Computed values

At the PBE level, δ2-MoN shows a formation energy per atom of -0.39 eV atom⁻¹. In the lab, MoN (phase not stated) shows a formation enthalpy of -70 kJ/mol.

According to PBEsol, Ta2CN [Pmmn] (remark: doubtful: it includes the strain energy of another functional's geometry) has a total energy with respect to the Pmmm-ordered phase of 9.867 meV/atom.

According to PBE, Al3GaN4 [P3m1] (+1.5% shear strain between [1-100] and [0001]) has an average nearest-neighbor distance of 1.913 Å, a min. N–1NN distance of 1.906 Å and a distance from N to its farthest first-shell neighbor of 1.988 Å.

At the MACE-MPA-0 (machine-learned potential) level, gamma-WO3 (-1.2% biaxial strain in the (100) plane) shows an E_strained − E_unstrained of 1.486 meV/atom and an average in-plane stress (σ_xx + σ_yy)/2 (tensile > 0) of -1.391 GPa.

At the PET-OMat-S (machine-learned potential) level, In3AlGa2As6 [P31m] (remark: without LO-TO splitting) shows an ω_max(Γ) of 316 cm-1.

At the HSE03 level, a sheet of MgFeClBr3 shows a magnetic moment per atom of 0.67 μ_B/atom.

According to PET-OMat-S (machine-learned potential), RbGaO2 [Fd-3m] (-1% biaxial strain in the (001) plane) has an E_strained − E_unstrained of 0.576 meV/atom and an average in-plane stress (σ_xx + σ_yy)/2 (tensile > 0) of -0.489 GPa.

At the PET-OMat-S (machine-learned potential) level, A15 Mo3Ga [Pm-3n] (-0.75% uniaxial strain along [001]) shows a V/N of 15.2 Å^3/atom. Measurements on unstrained Mo3Ga (Pm-3n) find a volume of 15.06 Å³/atom (30 K, diffraction).

According to PET-OMAD-S (machine-learned potential), AlAg [Pm-3m] has a V/N of 16.1 Å^3/atom. When AlAg (R-3m) is measured, the volume is 17.18 Å³/atom (diffraction).

According to PET-OMAD-S (machine-learned potential), NaCO2 [P21/c] (-1% uniaxial strain along [010]) has a V/N of 11.9 Å^3/atom. As measured, unstrained NaCO2 (P21/c) has a volume of 11.71 Å³/atom (140 K, diffraction).

At the LDA level, CdZnTe2 [R3m] shows a m_h* (harmonic average over directions) of 0.161 m₀.

According to HSEsol, NbN [Fm-3m] has a computed E_gap of 0.00 eV. As measured, NbN (Fm-3m) has a band gap of 0 eV (a metal, no gap).

At the PBEsol level, Hg2SeTe [P-4m2] shows a V/N of 31.7 Å^3/atom.

At the MACE-MPA-0 (machine-learned potential) level, La2MnN2Cl2 [I4/mmm] (remark: doubtful: it relaxed to a cell whose proportions differ from the given one's by over 8%; without LO-TO splitting) shows an ω_max(Γ) of 528 cm-1.

According to GFN1-xTB (tight binding), WTi3Se5TeS2 [P3m1] (remark: doubtful: it relaxed to a cell whose proportions differ from the given one's by over 8%) has a density of electronic states g(E) within roughly 0.4 eV on either side of the Fermi level of 0.702 states/eV per atom.

According to MEAM (force field), Fe7Co5Ni2 [Cmmm] has a lowest optical phonon frequency at Γ (imaginary shown as negative) of 23.38 cm-1.

According to PET-OMat-S (machine-learned potential), Ag7Cd [Cmmm] (-1% biaxial strain in the (010) plane) has a V/N of 18.1 Å^3/atom.

At the PBE+D3(BJ) level, HfPtS4 [P2/m] shows a m_h* (harmonic average over directions) of 0.575 m₀, a G_H of 25.67 GPa, an E_Hill of 63.90 GPa and a VRH Poisson's ratio of 0.245.

According to PBE, Ga2NP [P3m1] has a V/N of 16.1 Å^3/atom.

At the SevenNet-l3i5 (machine-learned potential) level, Ga5PAs4 [R3m] (+0.5% biaxial strain in the (0001) plane) shows an E_strained − E_unstrained of 0.467 meV/atom and an average in-plane stress (σ_xx + σ_yy)/2 (tensile > 0) of 0.645 GPa.

At the LAK level, Sn2Si3CGe4 [R3m] (+3% biaxial strain in the (0001) plane) shows a V/N of 23.7 Å^3/atom.

At the PBE level, Mg3CdO4 [P2/m] shows a ⟨d⟩ from the Cd site to its 6 NNs of 2.282 Å.

According to PBEsol, In2GaAlS6 [P-6m2] (at 2 GPa) has a ΔV/V_0 of -2.257 %.

At the PBE level, Na4Au2SbAs [Amm2] shows a m_h* (harmonic average over directions) of 0.303 m₀.

At the LDA level, TaNbCN [Pmm2] (+3% uniaxial strain along [010]) shows a density of electronic states g(E) within roughly 0.2 eV on either side of the Fermi level of 0.558 states/eV per atom and a Fermi velocity averaged over the Fermi surface of 3.538 10⁵ m/s.

At the PBE+D3 level, Rb6BiAs [P4/mmm] shows a V/N of 42.7 Å^3/atom.

At the r2SCAN level, TaNbP2 [Pmm2] (-0.5% biaxial strain in the (010) plane) shows a V/N of 15.7 Å^3/atom.

According to PBEsol, Hf2SnSiO8 [I-4m2] has a C33 of 439.5 GPa, a C44 of 53.32 GPa, a VRH Poisson's ratio of 0.352, a polycrystalline longitudinal sound velocity of 6.386 km/s, a polycrystalline transverse sound velocity of 3.050 km/s and a Debye temperature Θ_D from the average sound velocity of 447.2 K.

At the PBEsol level, LiSb [P4/mmm] shows a V/N of 21.1 Å^3/atom.

According to PBE, Cd2SnMgO4 [Pmm2] has a volumetric mass density of 5.499 g/cc, an average nearest-neighbor distance of 2.088 Å, a lattice parameter a of 3.576 Å, a unit cell dimension b of 7.461 Å, a cell length c of 4.888 Å and a ⟨d⟩ from the Mg site to its 4 NNs of 2.006 Å.

According to rev-vdW-DF2, Nb2S2SeTe [P3m1] has a formation energy per atom of -0.92 eV atom⁻¹.

At the PBE level, ZrMoN2 [R-3m] (at 10 GPa) shows a density of electronic states g(E) within roughly 0.2 eV on either side of the Fermi level of 0.509 states/eV per atom and a Fermi velocity averaged over the Fermi surface of 5.009 10⁵ m/s.